Computed values

1. SiGeC2 [P-4m2]: PBE shear modulus (Hill average) 163.3 GPa, Young's modulus (Hill average) 383.3 GPa, energy of mixing from SiC and GeC in the F-43m structure 8.411 meV/atom, Poisson's ratio (Hill average) 0.174, longitudinal speed of sound in a polycrystal 9.537 km/s, transverse speed of sound in a polycrystal 5.993 km/s
2. Ag1 Bi1 O1 Te1 [P4/nmm, No. 129]: SevenNet-l3i5 (machine-learned potential) shear modulus (Hill average) 19.90 GPa, Young's modulus (Hill average) 54.34 GPa, elastic constant C11 106.6 GPa, elastic constant C12 60.07 GPa, elastic constant C13 49.23 GPa, elastic constant C33 83.86 GPa
3. Mg10Al3In [Cm]: PET-MAD-S 1.6 (machine-learned potential) shear modulus (Hill average) 24.48 GPa, Young's modulus (Hill average) 62.31 GPa, highest zone-centre vibration of the computed cell 315.9 cm⁻¹, Poisson's ratio (Hill average) 0.273, longitudinal speed of sound in a polycrystal 5.695 km/s, transverse speed of sound in a polycrystal 3.183 km/s
4. Ge4 N8 Si1 Sn1 [Pm, No. 6]: PET-MAD-S 1.6+D3(BJ) (machine-learned potential) shear modulus (Hill average) 74.49 GPa, Young's modulus (Hill average) 192.7 GPa, highest zone-centre vibration of the computed cell 953.1 cm⁻¹, energy of mixing from Ge2SiN4 and Ge2SnN4 in the P21/m structure 48.26 meV/atom
5. Cs2AgCuO2 [C2/m]: MACE-MPA-0 (machine-learned potential) shear modulus (Hill average) 5.45 GPa, Young's modulus (Hill average) 14.85 GPa
6. Al2 Co1 Ni1 [P21, No. 4]: PET-OMat-S (machine-learned potential) shear modulus (Hill average) 70.70 GPa, Young's modulus (Hill average) 183.9 GPa, Poisson's ratio (Hill average) 0.300, longitudinal speed of sound in a polycrystal 6.513 km/s, transverse speed of sound in a polycrystal 3.478 km/s, elastic Debye temperature 502.6 K
7. ordered Si1.5Ge0.5C [I-4m2, No. 119]: PET-MAD-S 1.6 (machine-learned potential) shear modulus (Hill average) 97.18 GPa, Young's modulus (Hill average) 243.2 GPa, elastic constant C11 272.8 GPa, elastic constant C12 97.15 GPa, elastic constant C13 108.8 GPa, elastic constant C33 294.5 GPa
8. zinc-blende Si0.5Ge0.5: PET-OMAD-S (machine-learned potential) shear modulus (Hill average) 46.46 GPa, Young's modulus (Hill average) 115.9 GPa, energy of mixing from Si and Ge in the Fd-3m structure 11.05 meV/atom, Poisson's ratio (Hill average) 0.248, longitudinal speed of sound in a polycrystal 5.928 km/s, transverse speed of sound in a polycrystal 3.432 km/s
9. corundum-type indium sulfide: r2SCAN+rVV10 shear modulus (Hill average) 28.09 GPa, Young's modulus (Hill average) 76.01 GPa, elastic constant C11 135.8 GPa, elastic constant C12 77.14 GPa, elastic constant C13 57.81 GPa, elastic constant C33 123.0 GPa
10. SnGe2N4 [Pm]: PET-MAD-S 1.6 (machine-learned potential) shear modulus (Hill average) 58.39 GPa, Young's modulus (Hill average) 151.6 GPa, Poisson's ratio (Hill average) 0.298, Vickers hardness (empirical estimate) 8.818 GPa, longitudinal speed of sound in a polycrystal 6.041 km/s, transverse speed of sound in a polycrystal 3.242 km/s
11. Al3 Ga3 P4 Sb2 [Pmm2, No. 25]: PET-MAD-S 1.6 (machine-learned potential) shear modulus (Hill average) 39.96 GPa, Young's modulus (Hill average) 100.1 GPa, Poisson's ratio (Hill average) 0.252, Vickers hardness (empirical estimate) 6.034 GPa
12. TaNbTe8 [P422]: PET-OMat-S (machine-learned potential) shear modulus (Hill average) 11.79 GPa, Young's modulus (Hill average) 30.99 GPa, highest zone-centre vibration of the computed cell 211.8 cm⁻¹, Poisson's ratio (Hill average) 0.314, longitudinal speed of sound in a polycrystal 2.464 km/s, transverse speed of sound in a polycrystal 1.284 km/s
13. Ni1 Pd1 Si2 [Pmmn, No. 59]: PET-OMat-S (machine-learned potential) shear modulus (Hill average) 52.10 GPa, Young's modulus (Hill average) 140.9 GPa, Poisson's ratio (Hill average) 0.352, longitudinal speed of sound in a polycrystal 5.704 km/s, transverse speed of sound in a polycrystal 2.723 km/s, elastic Debye temperature 387.0 K
14. ordered Hf0.75Zr0.25N [Pm-3m, No. 221]: PET-OMAD-S (machine-learned potential) shear modulus (Hill average) 154.4 GPa, Young's modulus (Hill average) 387.4 GPa, highest zone-centre vibration of the computed cell 531.9 cm⁻¹, energy of mixing from HfN and ZrN in the Fm-3m structure -0.517 meV/atom, Poisson's ratio (Hill average) 0.255, longitudinal speed of sound in a polycrystal 6.160 km/s
15. Al1 Rh1 Ru1 Ti1 [P4mm, No. 99]: r²SCAN (remark: doubtful: differences from other cells or methods may come from unequal k-meshes, smearings or other settings) shear modulus (Hill average) 112.6 GPa, Young's modulus (Hill average) 288.6 GPa, elastic constant C11 360.3 GPa, elastic constant C12 172.9 GPa, elastic constant C13 125.9 GPa, elastic constant C33 411.9 GPa
16. Ca1 I6 Mg2 [C2/m, No. 12]: MACE-MPA-0+D3(BJ) (machine-learned potential) shear modulus (Hill average) 8.98 GPa, Young's modulus (Hill average) 22.73 GPa, Poisson's ratio (Hill average) 0.265
17. As1 Fe4 Li4 P2 Sb1 [I4mm, No. 107]: PET-OMat-S (machine-learned potential) shear modulus (Hill average) 32.71 GPa, Young's modulus (Hill average) 82.85 GPa, highest zone-centre vibration of the computed cell 454.1 cm⁻¹, energy of mixing from Li2Fe2PAs and Li2Fe2PSb in the P4mm structure 6.764 meV/atom
18. Lu5Sc3Te [P-62m]: SevenNet-0 (machine-learned potential) shear modulus (Hill average) 13.45 GPa, Young's modulus (Hill average) 37.39 GPa, elastic constant C11 82.00 GPa, elastic constant C12 54.21 GPa, elastic constant C13 40.38 GPa, elastic constant C33 78.86 GPa
19. CsRbSnCl6 [F-43m]: r²SCAN shear modulus (Hill average) 7.05 GPa, Young's modulus (Hill average) 17.86 GPa, highest zone-centre vibration of the computed cell 302.3 cm⁻¹, energy of mixing from Cs2SnCl6 and Rb2SnCl6 in the Fm-3m structure 2.391 meV/atom, Poisson's ratio (Hill average) 0.266, longitudinal speed of sound in a polycrystal 2.588 km/s
20. Hg1 O6 Te1 W1 [P-421m, No. 113]: PET-OMAD-S (machine-learned potential) shear modulus (Hill average) 20.05 GPa, Young's modulus (Hill average) 53.88 GPa, elastic constant C11 121.0 GPa, elastic constant C12 65.04 GPa, elastic constant C13 27.95 GPa, elastic constant C33 69.46 GPa
21. Bi2 Sb2 Se3 Te3 [C2/m, No. 12]: PET-MAD-S 1.6+D3(BJ) (machine-learned potential) shear modulus (Hill average) 17.94 GPa, Young's modulus (Hill average) 45.50 GPa, highest zone-centre vibration of the computed cell 182.5 cm⁻¹, energy of mixing from Sb4Se3Te3 and Bi4Se3Te3 in the C2/m structure -5.405 meV/atom, Poisson's ratio (Hill average) 0.268
22. Ge1 O6 Sn1 Zn2 [R3, No. 146]: SevenNet-0 (machine-learned potential) shear modulus (Hill average) 29.58 GPa, Young's modulus (Hill average) 83.10 GPa, highest zone-centre vibration of the computed cell 607.3 cm⁻¹, energy of mixing from ZnGeO3 and ZnSnO3 in the R-3 structure 10.90 meV/atom
23. Ba1 Ca2 F6 [P-3m1, No. 164]: SevenNet-l3i5 (machine-learned potential) shear modulus (Hill average) 26.73 GPa, Young's modulus (Hill average) 70.92 GPa, elastic constant C11 95.13 GPa, elastic constant C12 54.32 GPa, elastic constant C13 51.27 GPa, elastic constant C33 111.0 GPa
24. Co1 Ti1 [Pm-3m, No. 221]: EAM (force field) shear modulus (Hill average) 29.99 GPa, Young's modulus (Hill average) 83.49 GPa, elastic constant C11 132.6 GPa, elastic constant C12 127.3 GPa, elastic constant C44 87.65 GPa, Poisson's ratio (Hill average) 0.392 [experiment: shear modulus 54 GPa, Young's modulus 143 GPa, C11 203 GPa (rectangular parallelepiped resonance), C12 129 GPa (rectangular parallelepiped resonance), C44 68 GPa (rectangular parallelepiped resonance)]